Calculated properties

crystal; symmetry; system; measured; functional; result
Li2RhGa; F-43m; -; -; DFT-r2SCAN; "crystallographic density D_x 5.89 g/cm³; E_compound − E_competing phases -52 meV atom⁻¹; DOS at E_F 0.30 per eV per atom"
SnO2; I-42d; nonmagnetic calculation; SnO2 (P42/mnm): volume = 11.92 Å³/atom (diffraction); DFT-r2SCAN; volume per atom 22.4 Å³ per atom